DFT results

B3 ZnO(110) surface, slab thickness = 6.4 Å by HSE06@PBE -> calculated smallest direct gap 2.999 eV; vs observed: bulk ZnO (zinc blende, F-43m): band gap 3.27 eV
orthorhombic ordered InBr₀.₅I₀.₅ in Amm2 by r²SCAN+rVV10 -> calculated smallest direct gap 1.182 eV
BN in P-6m2, sheet, 3 layers by HSE06 -> calculated smallest direct gap 5.899 eV; vs observed: BN (hexagonal (h-BN), P63/mmc): smallest direct gap 6.4 eV (film, 300 K, photocurrent spectroscopy)
wurtzite ZnTe in P63mc, (11-20) surface, 8.6 Å film by HSE06@PBE -> calculated smallest direct gap 2.971 eV; vs observed: ZnTe (P63mc): optical gap 3.13 eV (nanostructure, 1.5 nm, (11-20) face, UV-Vis absorption)
MoSeTe in R3m, sheet, 3 layers by LDA (remark: doubtful: the gap is so narrow that the bands may be crossed or inverted) -> calculated smallest direct gap 0.177 eV
Ga3PAs2 in Imm2, (100) surface, 3.9 Å film by HSE06@PBE -> calculated smallest direct gap 2.488 eV
monoclinic Al1 As2 Ga2 Sb1(010) surface in Cm, slab thickness = 4.2 Å by HSE06@PBE -> calculated smallest direct gap 2.219 eV
CsAuO in Cmcm, (100) surface, 8.7 Å film by HSE06@PBE -> calculated smallest direct gap 2.117 eV
trigonal Cd2 I1 P1 in P3m1 by PBE (remark: doubtful: the gap is so narrow that the bands may be crossed or inverted) -> calculated smallest direct gap 0.085 eV
zinc-blende GaN(110) surface, slab thickness = 8.0 Å by HSE06@PBE -> calculated smallest direct gap 2.644 eV; vs observed: bulk GaN (zincblende, F-43m): band gap 3.3 eV (0 K)
rhombohedral Ge1 N2 Zn1(112̄0) surface in R3m, slab thickness = 6.4 Å by r²SCANh -> calculated smallest direct gap 1.582 eV; vs observed: bulk Ge1 N2 Zn1 (orthorhombic, Pna21): band gap 3.3 eV (direct)
monoclinic ordered W₀.₅Mo₀.₅SeTe in Cm, two-dimensional structure, 1L nanosheet by HSE06@PBE -> calculated smallest direct gap 1.811 eV
trigonal Al1 As3 Ga2(112̄0) surface in P3m1, slab thickness = 6.1 Å by HSE06@PBE -> calculated smallest direct gap 1.275 eV
diamond-cubic Ge(110) surface, slab thickness 16.1 Å, H-passivated by PBE+D3(BJ) -> calculated smallest direct gap 0.623 eV
orthorhombic Cl3 Cs1 Sr1 in Cmcm by HSE06@PBE -> calculated smallest direct gap 6.804 eV
HfTiO4 in C2/m, (001) surface, 19.5 Å film by PBE -> calculated smallest direct gap 3.053 eV
B20 RuGe by PBE (remark: doubtful: the gap is so narrow that the bands may be crossed or inverted) -> calculated smallest direct gap 0.231 eV; vs observed: band gap 0.15 eV (B20 cubic, ceramic, electrical resistivity)
zircon-type CaCrO₄ by MS2 -> calculated smallest direct gap 2.419 eV
hexagonal GaTe in P6₃/mmc, two-dimensional structure, 2 layers thick by LDA -> calculated smallest direct gap 1.376 eV; vs observed: GaTe (P63/mmc): smallest direct gap 1.45 eV (film, optical transmission)
orthorhombic ordered InTe₀.₅S₀.₅ in Pmn2₁ by PBE0@PBE -> calculated smallest direct gap 2.130 eV
AlGa2N3 in Fmm2 by PBEsol0 -> calculated smallest direct gap 3.634 eV; vs observed: AlGa2N3 (alloy, P63mc): band gap 4.09 eV (film, photoluminescence peak)
orthorhombic Al3 As1 Sb2(010) surface in Imm2, slab thickness = 12.7 Å by rSCAN -> calculated smallest direct gap 1.366 eV
stishovite (SiO₂) in P4₂/mnm, (001) facet, slab thickness = 12.1 Å by PBEsol -> calculated smallest direct gap 2.464 eV; vs observed: bulk SiO2 (P42/mnm): optical gap 8.75 eV (single crystal, 290 K, optical absorption threshold)
SrAlGeH in P3m1 by GLLB-SC -> calculated smallest direct gap 2.080 eV
rhombohedral Bi2 Se1 Te2 in R3̄m by LDA (remark: doubtful: the gap is so narrow that the bands may be crossed or inverted) -> calculated smallest direct gap 0.031 eV; vs observed: band gap 0.3 eV
As2 Cd2 O7, (110)-oriented film, ≈11 Å thick, O → Se substitution at the outermost O sites by PBE0@PBE -> calculated smallest direct gap 3.560 eV
trigonal Al5 Ga1 N6 in P31m by PW91 -> calculated smallest direct gap 3.835 eV
GaAlN2 in P3m1, (11-20) surface, 9.5 Å film by HSE06@PBE -> calculated smallest direct gap 3.485 eV
trigonal Al1 B1 N2(112̄0) surface in P3m1, slab thickness = 7.1 Å by PBEsol+D3(BJ) -> calculated smallest direct gap 2.573 eV
trigonal Y₂O₂S by HSE06@PBE -> calculated smallest direct gap 4.434 eV
hexagonal Br3 Ca1 Cs1 in P6₃/mmc by PBEsol -> calculated smallest direct gap 4.107 eV
wurtzite GaP in P63mc by PBE -> calculated smallest direct gap 1.271 eV; vs observed: GaP (P63mc): band gap 2.19 eV (nanostructure, film, 10 K, photoluminescence excitation)